First-principles data

1. ZnCaO$_2$ in Cmmm, #65: DFT (PBE) volume 15.5 Å^3/atom
2. PdRb$_2$C$_2$ in P$\bar{3}$m1, #164: DFT (PBE) volume 27.3 Å^3/atom [expt.: volume 26.30 Å³/atom (diffraction)]
3. Li$_6$PBi in P$\bar{6}$m2, #187, -1.5% biaxial strain in the (0001) plane: PET-OMAD-S (machine-learned potential) volume 16.9 Å^3/atom
4. Ga2AlN2P in P3m1, -0.75% biaxial strain in the (0001) plane: DFT (r2SCAN) volume 13.6 Å^3/atom
5. Ni$_5$PtFe$_2$ in Pmm2, #25, +3% uniaxial strain along [001]: DFT (PBEsol) volume 11.4 Å^3/atom
6. thiospinel Co$_2$ZnS$_4$: DFT (PBEsol) volume 15.2 Å^3/atom
7. Mg3Cu5 in C222, +1% uniaxial strain along [001]: PET-MAD-S 1.6 (machine-learned potential) volume 14.1 Å^3/atom
8. InLiSeTe in I2$_1$2$_1$2$_1$, #24, +0.75% biaxial strain in the (001) plane: DFT (PBE) volume 30.5 Å^3/atom